Computed values

Compound	Space group	System	Functional	Remark	Result	experiment
BaSrCu6Si2	P2_1/m	2 + 2 superlattice	r2SCAN meta-GGA	-	average volume per atom 18.3 Å³/atom	-
CsNiS2	R-3m	-	HISS	-	net magnetic moment μ 0.25 μB per atom	-
TiZrSSe3	Pm	-	r2SCAN+D3(BJ)	-	average volume per atom 23.1 Å³/atom	-
body-centered tetragonal indium	-	-	r2SCAN meta-GGA	-	average volume per atom 26.6 Å³/atom	volume 26.14 Å³/atom (diffraction)
ReSSe	F-43m	-	PET-MAD-S 1.6 (machine-learned potential)	-	E_form -0.62 eV atom⁻¹	-
Ta2WFe	P4/mmm	-	GGA-PBEsol	-	DOS near E_F (about ±0.4 eV) 0.725 states/eV per atom; spin polarization near E_F 19.38 %; largest local spin magnetic moment μ_spin 0.948 Bohr magnetons; K_MCA (> 0 for an easy axis) 2.504 MJ/m³; μ_orb of the most magnetic element 0.071 Bohr magnetons; VRH shear modulus G 82.54 GPa	-
PdPt2NiSiGe	P3m1	1 + 1 superlattice	MACE-MPA-0 (machine-learned potential)	-	average volume per atom 14.8 Å³/atom	-
B2 PdAl	-	-	MS2	-	average volume per atom 14.2 Å³/atom	-
Hf2GaB	R3m	-	DFT-LDA	doubtful: it includes the strain energy of another functional's geometry	E_form -0.40 eV atom⁻¹	-
Y2Ni2Cu2ZnCd	Pc	2 + 2 superlattice	GGA-PBEsol	-	DOS near E_F (about ±0.4 eV) 0.584 states/eV per atom	-
NpAlGa	P6/mmm	2 + 2 superlattice	GGA-PBEsol	-	ρ_calc 10.27 g/cm3; mean nearest-neighbour distance 2.729 Å; unit cell dimension a 4.739 Å; c-axis lattice parameter 11.10 Å; avg. distance from Ga to its 11 NNs 2.906 Å; avg. distance from Al to its 11 NNs 2.942 Å	-
SnGeSe4	P2221	4 + 4 superlattice	GGA-PBEsol	-	E_onset (α = 10 μm⁻¹) 1.798 eV; reflectivity R(λ = 589 nm) 37.29 %; real part of the complex refractive index at 589 nm 3.650; k at 589 nm 1.287; real part of the complex refractive index at 193 nm 1.738; k at 193 nm 2.133	-
Cu2AlGaO4	P2/m	1 + 1 superlattice	AM05	-	conduction-band effective mass 0.57 m₀	-
Pt10SnPb	Pmmm	1 + 1 superlattice	GGA-PBEsol	-	average volume per atom 16.0 Å³/atom	-
C54 TiSi2	Fddd	-	r2SCAN+D3(BJ)+SOC	-	average volume per atom 13.7 Å³/atom	volume 14.14 Å³/atom (diffraction)
NiSnBiSb	Pm	1 + 1 superlattice	r2SCAN meta-GGA	-	reflectivity R(λ = 589 nm) 53.97 %; real part of the complex refractive index at 589 nm 2.821; k at 589 nm 3.148; real part of the complex refractive index at 193 nm 0.924; k at 193 nm 1.910	-